Computed values

Mo4CrNiP6 (C2/m) by PBE => formation energy from the elements -0.53 eV per atom
AgCu2Sn (Pmm2, no. 25) by PET-OMat-S (machine-learned potential) => formation energy from the elements 0.05 eV per atom
CrGa4 (Immm, no. 71) by PBE (remark: not the ground state) => formation energy from the elements 0.15 eV per atom
Sr2TiRuO6 (P4/mmm) by PBE => formation energy from the elements -2.47 eV per atom
KNaWCl6 (F-43m, no. 216) by SevenNet-0 (machine-learned potential) => formation energy from the elements -1.38 eV per atom
Na6SiS (P-6m2, no. 187) by PBEsol => formation energy from the elements -0.27 eV per atom
Hf5SiN8 (I-4) by PBEsol (remark: doubtful: it includes the strain energy of another functional's geometry) => formation energy from the elements -1.41 eV per atom
ordered Sn1.25Ge0.75Pb (P3m1, no. 156) by PBEsol => formation energy from the elements 0.22 eV per atom
LuScInN3 (Imm2, no. 44) by PBEsol (remark: doubtful) => formation energy from the elements -1.31 eV per atom
ZrPbSi3Ge5 (P1, no. 1) by PBEsol => formation energy from the elements 0.12 eV per atom
CSi2O6 (C222) by r²SCAN (remark: doubtful: it includes the strain energy of another functional's geometry) => formation energy from the elements -2.26 eV per atom
CrMoO6 (P4mm, no. 99) by PBE => formation energy from the elements -1.69 eV per atom
ilmenite-type LiTaO3 (R-3, no. 148) by PBEsol (remark: doubtful: it includes the strain energy of another functional's geometry) => formation energy from the elements -2.69 eV per atom [experimental value: LiTaO3 (rhombohedral, R3c): formation enthalpy -2.935 eV/atom (powder, 298 K, oxide melt solution calorimetry with thermochemical cycle)]
ordered ZnS0.4Se0.4Te0.2 (R3m, no. 160) by revPBE (remark: doubtful: it includes the strain energy of another functional's geometry) => formation energy from the elements -0.57 eV per atom
HfZn2Ga (P4/mmm, no. 123) by LDA => formation energy from the elements -0.40 eV per atom
TiHfO4 (Cmmm) by PW91 (remark: doubtful: it includes the strain energy of another functional's geometry) => formation energy from the elements -3.27 eV per atom [experimental value: TiHfO4 (orthorhombic alpha-PbO2 type, disordered, Pbcn): formation enthalpy -2034 kJ/mol (powder, 298 K, oxide-melt solution calorimetry with tabulated oxide enthalpies)]
WCrN2 (P3m1) by PBEsol (remark: doubtful: it includes the strain energy of another functional's geometry) => formation energy from the elements -0.43 eV per atom
CoPt3Cu3 (Imm2) by SevenNet-l3i5 (machine-learned potential) => formation energy from the elements -0.02 eV per atom
CoNi3GeSi3 (Pm, no. 6) by PBEsol (remark: doubtful: it includes the strain energy of another functional's geometry) => formation energy from the elements -0.50 eV per atom
ZrSiO4 (Pmn21, no. 31) by PBEsol => formation energy from the elements -2.99 eV per atom [experimental value: ZrSiO4 (zircon, I41/amd): formation enthalpy -2031.5 kJ/mol (298 K)]
ordered HgS0.5Se0.5 (P3m1, no. 156) by WC => formation energy from the elements -0.26 eV per atom
BaLaNi2O5 (P4/mmm, no. 123) by PBE+U => formation energy from the elements -2.30 eV per atom
ScGa2AlSe6 (R3, no. 146) by r²SCAN (remark: doubtful: it includes the strain energy of another functional's geometry) => formation energy from the elements -0.92 eV per atom
cubic perovskite PbSnO3 by PBE => formation energy from the elements -1.33 eV per atom
BeTe3 (P-421m, no. 113) by PBE => formation energy from the elements 0.20 eV per atom
ZrTi2VSi4 (Pmmm) by revPBE (remark: doubtful: it includes the strain energy of another functional's geometry) => formation energy from the elements -0.42 eV per atom
ZrSiC2 (P63mc, no. 186) by LDA => formation energy from the elements -0.02 eV per atom
ordered MoSe1.5Te0.5 (P3m1, no. 156) by PBE (remark: doubtful: it includes the strain energy of another functional's geometry) => formation energy from the elements -0.50 eV per atom
CuInTe2 (R3m, no. 160) by RPBE (remark: doubtful: it includes the strain energy of another functional's geometry) => formation energy from the elements -0.22 eV per atom [experimental value: CuInTe2 (I-42d): formation enthalpy -107.1 kJ/mol, or -0.2775 eV/atom]
Bi3AlO6 (R3) by optB86b-vdW (remark: doubtful: it includes the strain energy of another functional's geometry) => formation energy from the elements -1.75 eV per atom
MnCu2Ti2F14 (Cm, no. 8) by PBE+U => formation energy from the elements -2.98 eV per atom
Pb2ZrSiO6 (P4mm, no. 99) by PBEsol => formation energy from the elements -2.24 eV per atom